Formula & Symmetry & System & Theory & Result & experiment \\
\hline
MgZnO2 & P4/nmm & (100) surface, 9.0 Å film & HISS & calculated smallest valence-to-conduction band gap at the same k-point 3.214 eV & MgZnO2 (alloy, P63mc): band gap = 4.5 eV (film) \\
Tl2GeSe3 & P-1 & S substituting for Se (site 2 of 3), 1 in 18 & r2SCAN & substitution energy -0.1 eV & - \\